1. MoTaNb2 [C2/m, #12]: SG4 density of states within about 0.2 eV of the Fermi level 1.124 states/eV per atom, mean Fermi velocity 5.382 10⁵ m/s
2. Mn3PdAs [P-4m2]: r2SCAN net moment 0.0 μB/atom
3. Mg2CdC3N6 [C2/m]: PBEsol volume 12 Å³/atom
4. Mn3Si [Fm-3m, #225]: HISS calculated band gap 0.0 eV; vs experiment: band gap = 0 eV (a metal, no gap)